Calculated properties

Calculations on indium chromium fluoride (In2Cr2F7) in Cmmm with r2SCAN+U+rVV10 (remark: has imaginary modes; may be too low, without LO-TO splitting) yield a highest lattice vibrational frequency of 415 1/cm.

With r2SCAN, we obtain for orthorhombic B2Ru a highest lattice vibrational frequency of 829 1/cm, a centroid of the phonon DOS of 475 1/cm, a Debye temperature from the mean phonon frequency of 911 K, a largest frequency gap in the phonon band structure of 128 1/cm, a zero-point energy of 88.4 meV atom⁻¹ and a specific heat at constant volume at 298 K of 0.395 J/(g K). Experiment gives it a Debye temperature of 720 K (orthorhombic layered, puckered boron honeycomb, calorimetric, low-temperature heat capacity).

With r2SCAN, we obtain for silver scandium zirconium sulfide (Ag2Sc2ZrS6) in P-31m a highest lattice vibrational frequency of 376 1/cm, a highest zone-center longitudinal optical phonon frequency of 372 1/cm, a centroid of the phonon DOS of 192 1/cm, a Debye temperature from the mean phonon frequency of 368 K, a largest frequency gap in the phonon band structure of 10 1/cm and a zero-point energy of 35.6 meV atom⁻¹.

Calculations on Cs3BAs2 in C2/c with r2SCAN+rVV10 yield a highest lattice vibrational frequency of 1025 1/cm, a highest zone-center longitudinal optical phonon frequency of 1025 1/cm, a centroid of the phonon DOS of 155 1/cm, a Debye temperature from the mean phonon frequency of 298 K, a largest frequency gap in the phonon band structure of 652 1/cm and a zero-point energy of 28.9 meV atom⁻¹.

With r2SCAN+rVV10, we obtain for lead tin telluride (PbSnTe2) in P4/mmm (remark: has imaginary modes; may be too low, without LO-TO splitting) a highest lattice vibrational frequency of 122 1/cm.

Calculations on Cl3La3O6U in P63/m with r2SCAN yield a highest lattice vibrational frequency of 704 1/cm, a centroid of the phonon DOS of 253 1/cm, a Debye temperature from the mean phonon frequency of 485 K, a largest frequency gap in the phonon band structure of 95 1/cm, a zero-point energy of 47.0 meV atom⁻¹ and a specific heat at constant volume at 298 K of 0.325 J/(g K).

Calculations on N2SZr2 in P63/mmc with r2SCAN yield a highest lattice vibrational frequency of 704 1/cm, a highest zone-center longitudinal optical phonon frequency of 694 1/cm, a centroid of the phonon DOS of 350 1/cm, a Debye temperature from the mean phonon frequency of 671 K, a largest frequency gap in the phonon band structure of 64 1/cm and a zero-point energy of 65.0 meV atom⁻¹.

Calculations on strontium hafnium ruthenium oxide (Sr3HfRuO7) in I4mm with r2SCAN (remark: has imaginary modes; may be too low, without LO-TO splitting) yield a highest lattice vibrational frequency of 930 1/cm.

Calculations on lead protactinium oxide (PbPa2O6) in P-3m1 with r2SCAN yield a highest lattice vibrational frequency of 686 1/cm, a centroid of the phonon DOS of 285 1/cm, a Debye temperature from the mean phonon frequency of 547 K, a largest frequency gap in the phonon band structure of 18 1/cm, a zero-point energy of 53.1 meV atom⁻¹ and a specific heat at constant volume at 298 K of 0.243 J/(g K).

With r2SCAN, we obtain for LaAsO4 in I41/a a highest lattice vibrational frequency of 882 1/cm, a highest zone-center longitudinal optical phonon frequency of 882 1/cm, a centroid of the phonon DOS of 374 1/cm, a Debye temperature from the mean phonon frequency of 717 K, a largest frequency gap in the phonon band structure of 255 1/cm and a zero-point energy of 69.5 meV atom⁻¹.

With r2SCAN, we obtain for D022 Al3Nb (remark: may be too low, without LO-TO splitting) a highest lattice vibrational frequency of 400 1/cm.

Calculations on calcium zirconium oxide (CaZrO3) in Cmcm with r2SCAN yield a highest lattice vibrational frequency of 720 1/cm, a centroid of the phonon DOS of 333 1/cm, a Debye temperature from the mean phonon frequency of 639 K, a largest frequency gap in the phonon band structure of 0 1/cm, a zero-point energy of 62.0 meV atom⁻¹ and a specific heat at constant volume at 298 K of 0.552 J/(g K).

With r2SCAN, we obtain for cesium vanadium oxide (CsV3O8) in P21/m a highest lattice vibrational frequency of 1066 1/cm, a highest zone-center longitudinal optical phonon frequency of 1066 1/cm, a centroid of the phonon DOS of 394 1/cm, a Debye temperature from the mean phonon frequency of 756 K, a largest frequency gap in the phonon band structure of 163 1/cm and a zero-point energy of 73.3 meV atom⁻¹.

With r2SCAN+rVV10, we obtain for Cl8H2SbTl in P-1 a highest lattice vibrational frequency of 2687 1/cm, a highest zone-center longitudinal optical phonon frequency of 2687 1/cm, a centroid of the phonon DOS of 308 1/cm, a Debye temperature from the mean phonon frequency of 591 K, a largest frequency gap in the phonon band structure of 2217 1/cm and a zero-point energy of 57.3 meV atom⁻¹.

Calculations on Ti3P-type SiTa3 with r2SCAN yield a highest lattice vibrational frequency of 431 1/cm, a centroid of the phonon DOS of 196 1/cm, a Debye temperature from the mean phonon frequency of 377 K, a largest frequency gap in the phonon band structure of 156 1/cm, a zero-point energy of 36.5 meV atom⁻¹ and a specific heat at constant volume at 298 K of 0.159 J/(g K).

With r2SCAN+rVV10, we obtain for P6S18Zn4 in C2/m a highest lattice vibrational frequency of 643 1/cm, a highest zone-center longitudinal optical phonon frequency of 640 1/cm, a centroid of the phonon DOS of 271 1/cm, a Debye temperature from the mean phonon frequency of 520 K, a largest frequency gap in the phonon band structure of 65 1/cm and a zero-point energy of 50.4 meV atom⁻¹.